compound & space group & system & functional & remark & result & measured \\
\hline
Pb2TiNbO6 & P4/mmm & - & PW91 & - & density of states within about 0.2 eV of the Fermi level 0.258 states/eV per atom & - \\
Ru2PtNi & P-6m2 & - & PET-OMat-S (machine-learned potential) & - & bulk modulus 263 GPa & - \\
GaAlAsSb & R3m & +2% biaxial strain in the (0001) plane & DFT (LDA) & - & energy relative to the unstrained cell 7.734 meV/atom; mean in-plane stress, positive in tension 2.454 GPa & - \\
CoFe & Cmmm, No. 65 & - & DFT-PBE & - & density of states within about 0.2 eV of the Fermi level 0.754 states/eV per atom; mean Fermi velocity 4.106 10⁵ m/s; spin polarisation near the Fermi level -59.90 %; largest spin moment on one atom 2.669 μB & CoFe (Pm-3m): ordered moment = 2.9 μB (for Fe, ordered alloy, neutron diffraction and magnetometer) \\
HgZn₃S₂Te₂ & P3m1, No. 156 & -3% (0001) biaxial strain, out-of-plane dimension fixed & PET-MAD-S 1.6 (machine-learned potential) & - & energy relative to the unstrained cell 19.19 meV/atom; mean in-plane stress, positive in tension -4.265 GPa & - \\
Ag2TaNbO6 & R3 & - & MACE-MPA-0 (machine-learned potential) & - & elastic constant C44 29.66 GPa; Poisson's ratio (Hill average) 0.357; longitudinal speed of sound in a polycrystal 4.787 km/s; transverse speed of sound in a polycrystal 2.260 km/s; elastic Debye temperature 324.6 K & - \\
ordered Cd₀.₅Hg₀.₅Br₂ & P-4m2, No. 115 & - & PET-MAD-S 1.6+D3(BJ) (machine-learned potential) & - & formation energy -0.93 eV/atom & - \\
BaSrTi₂O₆ & Fm-3m, No. 225 & -2% biaxial strain parallel to (111) & DFT-PBEsol & - & lattice constant a 7.813 Å; density 5.807 g/cm³; mean distance to the nearest neighbour 2.109 Å; shortest distance from Ti to its first shell of neighbours 1.953 Å; longest distance from Ti to its first shell of neighbours 1.954 Å; strain normal to the (111) plane 1.240 % & - \\
Ge₃C & C2/m, No. 12 & -1% biaxial strain parallel to (010) & DFT (LDA) & - & density of states within about 0.2 eV of the Fermi level 0.057 states/eV per atom & - \\
CuGaSeTe & I2₁2₁2₁, No. 24 & +1% biaxial strain parallel to (001) & HSE06+D3(BJ)-ATM & - & theoretical band gap 1.27 eV & CuGaSeTe (I-42d): band gap = 1.5 eV (film, optical transmittance and reflectance) \\
PtAg₃ & Pm-3m, No. 221 & - & DFT-r2SCAN & - & volume 16.6 Å³/atom & - \\
InSbSe3 & - & sheet, on the lattice of BiSbSe3 & DFT-PBEsol & - & mean distance to the nearest neighbour 2.770 Å; height between the outermost atoms 6.403 Å; mean distance from the In site to its 6 nearest neighbours 2.806 Å & - \\
TaSbO5 & I4mm & at 10 GPa & DFT-PBEsol & - & volume 17.2 Å³/atom & - \\
Mn₅Co₃N₂ & Pmm2, No. 25 & - & AM05 & doubtful & net magnetic moment 0.75 μB/atom & - \\
GeC₃O₈ & C2, No. 5 & in the unit cell of SiC₃O₈ & DFT-PBEsol & - & mean distance to the nearest neighbour 1.400 Å; mean distance from the Ge site to its 4 nearest neighbours 1.766 Å & - \\
WMo3S5Se3 & Pm & +1% uniaxial strain along [010] & PBE+D3(BJ) & - & lowest optical phonon at the zone centre (negative if imaginary) 30.48 cm⁻¹; mean electronic relative permittivity 13.06; long-wavelength refractive index (mean over directions) 3.614 & - \\
HfTaFe4 & P63mc & -0.75% biaxial strain in the (0001) plane & DFT-PBE & doubtful & energy relative to the unstrained cell 1.260 meV/atom & - \\
baddeleyite-type HfO₂ & - & uniaxial [010] strain of +2.4%, laterally clamped & HSE06+D3(BJ) & - & theoretical smallest direct gap 5.720 eV & unstrained HfO2 (monoclinic, P21/c): smallest direct gap = 5.61 eV (powder, 300 K, diffuse reflectance) \\
ordered Hf₀.₇₅Zr₀.₂₅O₂ & Amm2, No. 38 & - & HSE06@PBE & - & theoretical band gap 6.39 eV & - \\
Sr3Ni8Sn4 & P63mc & - & DFT-PBE & - & theoretical gap between filled and empty bands at the mesh's k-points, which can be wider than the band gap (0 if under 0.1 eV) 0.00 eV & - \\
Nb₂WMo₂ & R-3m, No. 166 & -1% biaxial strain parallel to (0001) & PET-OMAD-S (machine-learned potential) & - & energy relative to the unstrained cell 2.643 meV/atom; mean in-plane stress, positive in tension -2.612 GPa & - \\
MgZn₅O₆ & R3, No. 146 & +1% biaxial strain parallel to (0001) & MACE-MPA-0 (machine-learned potential) & - & energy relative to the unstrained cell 1.574 meV/atom; mean in-plane stress, positive in tension 2.011 GPa & - \\
Sc2Cd3SnO8 & Cm & - & DFT (LDA) & - & formation energy -2.30 eV/atom & - \\
PbSnSTe & P4/mmm, No. 123 & under 2 GPa & DFT-r2SCAN & - & volume 29.0 Å³/atom & - \\
Sc3Zn2InO8 & Cm & +1% biaxial strain in the (010) plane & DFT-PBE & - & longest distance from Zn to its first shell of neighbours 2.081 Å; strain normal to the (010) plane -0.927 % & - \\
ScPb₂NbO₆ & Amm2, No. 38 & -0.5% biaxial strain parallel to (001) & DFT-r2SCAN & - & hole mass (harmonic mean over directions) 0.613 m_e; energy relative to the unstrained cell 0.679 meV/atom; mean in-plane stress, positive in tension -1.307 GPa & - \\
ordered Hf₀.₅Ti₀.₅O₂ & P2₁/m, No. 11 & - & r2SCAN+rVV10 & - & theoretical smallest direct gap 3.347 eV & - \\
In₂GaAlO₆ & R3, No. 146 & - & r2SCAN+D3(BJ) & - & theoretical band gap 2.56 eV & - \\
KNbS3 & R3m & - & DFT-PBEsol & - & theoretical smallest direct gap 1.308 eV & - \\
Pb₂ZrGeO₆ & Amm2, No. 38 & ordering with Amm2 symmetry, 50% of pairs unlike & HSEsol & - & theoretical band gap 3.17 eV & - \\
Rb₂K₄Ni₂O₅ & P4₂/mnm, No. 136 & - & PBE+U & - & lattice constant a 6.741 Å; lattice constant c 11.86 Å & - \\
Al₃P₂As & P3m1, No. 156 & - & DFT-PBE & - & formation energy -0.57 eV/atom & - \\